Calculated properties

## Ta₃Nb₂C₅ in C2/m, #12, point defect Hf(Ta) (site 2 of 2), dopant: Hf, 16.7%
revTPSS results
DOS within ~0.4 eV of EF: 0.328 states/eV per atom

## TiNbO4 in I-4m2, (100) surface, 5.9 Å film
PBE results
DOS within ~0.2 eV of EF: 0.317 states/eV per atom
spin polarization near the Fermi level: 25.87 %
maximum spin magnetic moment on a single atom: 0.168 μB

## CuAu₃Ag₂Sn₂ in Pn-3m, #224
PBEsol results
remark: doubtful: the cell and its end members may not have kept one structure
ΔE_mix vs. Fm-3m Cu₂AgSn and Fm-3m Au₂AgSn: 27.38 meV per atom

## Pt₂CdZn in P4/mmm, #123
LDA results
DOS within ~0.4 eV of EF: 0.235 states/eV per atom

## CsRbB₂C₁₄ in Cm, #8, point defect Bᵢ[0], 36-site supercell
PBEsol results
total spin moment ms of the cell: 0.999 μB

## B2 AgCd(110) surface, d_slab = 14.1 Å
PBEsol results
remark: doubtful
DOS within ~0.2 eV of EF: 0.297 states/eV per atom

## LaRu₂Cd₂B in P4/mmm, #123, point defect Ir(Ru), 1 of 8 replaced
PBEsol results
lattice constant a: 4.250 Å
cell length c: 5.954 Å
average nearest-neighbor distance at the 2-coordinate dopant site: 2.132 Å
relative variation of the volume per atom: 0.053 %

## IrPtAl₂ in P4/mmm, #123, point defect Al(Pt)[0], 32-site supercell
r²SCAN+rVV10 results
DOS within ~0.4 eV of EF: 0.256 states/eV per atom

## yttrium niobate (YNbO₄) in P2/c, #13
PBE0@PBE results
calculated largest spacing between adjacent energy levels near the Fermi level: 6.148 eV
calculated HOMO-LUMO gap: 6.148 eV
measured: YNbO4 (monoclinic fergusonite, C2/c): band gap = 4.55 eV (powder, UV-vis diffuse reflectance)

## α-tungsten disilicide(001) surface, d_slab = 11.7 Å
AM05 results
vacuum work function: 4.4 eV
measured: WSi2 (I4/mmm): work function = 4.7 eV (approximate mid-value of reported values)

## greenockite (cadmium sulphide), (10-10)-oriented surface, d_slab = 10.9 Å
PBE results
γ_surf: 0.3 J/m²

## TiPdZn₂ in P4/mmm, #123
PBEsol results
remark: doubtful
cell length c: 6.403 Å

## BaPSe₃(010) surface in P2₁/c, #14, d_slab = 8.1 Å
PBE+D3 results
electron affinity (EA): 4.2 eV

## Ga₂SeS, point defect S(Se)[0] in a sheet, 36-site supercell
HSE06 results
remark: doubtful
electron affinity (EA): 3.2 eV

## LaLu₃O₄Cl₄ in I4mm, #107
SevenNet-l3i5 (machine-learned potential) results
remark: doubtful: it relaxed to a cell whose proportions differ from the given one's by over 8%
formation energy: -3.1 eV/atom

## dibarium nitride (Ba₂N) in R-3m, #166, (11-20)-oriented surface, d_slab = 3.9 Å
LDA results
remark: doubtful
vacuum work function: 0.4 eV